DFT results

Al4NAs3 in Pmm2 by DFT-PBEsol (remark: without LO-TO splitting) => highest Γ-point phonon frequency 618 cm^-1
monoclinic KH$_{2}$N in #11 by r2SCAN+D4 => static dielectric constant κ 11.1
monoclinic ordered InSb$_{0.75}$P$_{0.25}$ in #8, under uniaxial strain of +2% in the [001] direction by DFT-r2SCAN => strain-induced change in total energy 2.496 meV atom⁻¹, axial stress under uniaxial loading (tensile positive) 1.265 GPa
tetragonal TaAuPtNi in #119 by DFT-PBEsol => compression modulus 251 GPa
monoclinic CuCdGaS$_{3}$ in #8, +3% (001) biaxial strain, out-of-plane dimension fixed by DFT-HSE06 => calculated electronic band gap 1.24 eV
TaPt in Pmma by DFT-PBEsol => ρ(300 K) 17.9 μΩ cm
orthorhombic Ga$_{3}$As$_{2}$Sb in #31 by DFT-HSE06 => calculated electronic band gap 0.62 eV
orthorhombic Ba$_{3}$Br$_{2}$Cl$_{4}$ in #38 by DFT (LDA) (remark: doubtful: it includes the strain energy of another functional's geometry) => energy of mixing ΔE$_{mix}$ (reference states: BaBr$_{2}$ and BaCl$_{2}$, both in space group P$\bar{6}$2m) 40.28 meV atom⁻¹
cubic HfFeIrTl in #216 by DFT-PBEsol (remark: without LO-TO splitting) => highest Γ-point phonon frequency 195 cm^-1
orthorhombic NbNi$_{3}$ in #59, under uniaxial strain of -2% in the [010] direction by PET-OMAD-S (machine-learned potential) => volume per atom 11.8 Å³ per atom [expt.: unstrained NbNi3 (Pmmn): volume 12.32 Å³/atom (diffraction)]
LaCuZnGa2 in I-4m2 by DFT-r2SCAN => ρ$_{ph}$(300 K) in the ab plane 17.30 μΩ cm, phonon-induced electrical resistivity in the c direction at room temperature 14.20 μΩ cm, e-ph coupling constant 0.412, electron mean free path λ (300 K) 8.745 nm
orthorhombic ordered Ba$_{0.25}$Sr$_{0.75}$Sn$_{0.25}$Ge$_{0.75}$ in #25 by DFT-HSE06 => calculated electronic band gap 0.00 eV
rhombohedral ScLiSTe in #166 by PBE0-1/3 => calculated lowest direct bandgap 3.823 eV
tetragonal Mo$_{2}$IrSi$_{3}$ in #123, (110) in-plane biaxial strain of +2% by DFT-HSE06 => calculated electronic band gap 0.00 eV
rhombohedral Al$_{4}$C$_{3}$, (10$\bar{1}$0) in-plane biaxial strain of +1% by DFT-HSE06 => calculated electronic band gap 2.05 eV [expt.: unstrained Al4C3 (R-3m): band gap 2.3 eV (single crystal, optical absorption)]
TaNb2Mn in Immm, on the lattice of HfNb2Mn by DFT-HSE06 (remark: without LO-TO splitting) => highest Γ-point phonon frequency 261 cm^-1
tetragonal K$_{2}$NaVO$_{8}$ in #121 by mTASK (remark: doubtful) => electron band mass 8.94 m_e
AgCr4NiS8 in F-43m by OFR2 (remark: doubtful) => near-Fermi-level density of states (DOS, window half-width ≈ 0.4 eV) 0.394 states/eV per atom, near-E$_{F}$ spin polarization 74.90 %, maximum local spin moment 2.704 μB
tetragonal SrAuPtSi$_{2}$ in #119, keeping the SrAuCuSi$_{2}$ lattice by DFT-r2SCAN => near-Fermi-level density of states (DOS, window half-width ≈ 0.2 eV) 0.446 states/eV per atom, orientationally averaged unscreened plasma frequency 5.284 eV, unscreened plasma energy in the basal plane 5.320 eV, unscreened plasma frequency along c 5.211 eV, directionally averaged resistivity–mean free path product 13.40 10⁻¹⁶ Ω m², resistivity–mean free path product in the basal plane 13.17 10⁻¹⁶ Ω m²
cubic NbPt$_{3}$ in #221 by DFT-PBEsol => volume per atom 15.4 Å³ per atom [expt.: NbPt3 (P21/m): volume 15.35 Å³/atom (diffraction)]
rhombohedral NaNCO in #160 by DFT (LDA) => electron band mass 0.65 m_e
tetragonal MgAg$_{2}$SnS$_{4}$ in #82 by PET-OMAD-S (machine-learned potential) => shear modulus (VRH average) 16.20 GPa, Hill Young's modulus E$_{H}$ 44.41 GPa, elastic stiffness c11 69.66 GPa, elastic stiffness c12 52.01 GPa, elastic stiffness c13 50.33 GPa, elastic stiffness c33 70.18 GPa
orthorhombic PtCuPS$_{2}$ in #36 by DFT-r2SCAN (remark: doubtful: it includes the strain energy of another functional's geometry) => formation energy -0.55 eV per atom
monoclinic ZrS$_{3}$ in #11, -3.6% (001) biaxial strain, out-of-plane dimension fixed by rev-vdW-DF2 => calculated electronic band gap 0.53 eV [expt.: unstrained ZrS3 (ZrSe3 type, P21/m): optical gap 2.2 eV (optical absorption)]